First-principles data

| compound | symmetry | method | result | expt. |
|---|---|---|---|---|
| low-cristobalite GaPO4 | - | HSE06 | theoretical lowest direct bandgap 6.63 eV | GaPO4 (P3121): band gap 7.1 eV |
| KTlWO4 | P212121, orthorhombic | r2SCAN+rVV10 | max. Brillouin FOM (n⁷p²/ρv) 403.1 10⁻⁹ m² s/kg; pressure coefficient of the mean refractive index 26.07 10⁻³ per GPa; max. stress optical coefficient (SOC) 20.27 per TPa; maximum acousto-optic figure of merit M2 for longitudinal waves 38.8 10⁻¹⁵ s³/kg | - |
| CsTlBi2S4 | P2/m | r2SCAN | magnetic moment per atom 0.00 μB per atom | - |
| ScCrC2 | Pmmn, orthorhombic | r2SCAN, from the Fermi surface | ⟨ωp⟩ 2.30 eV | - |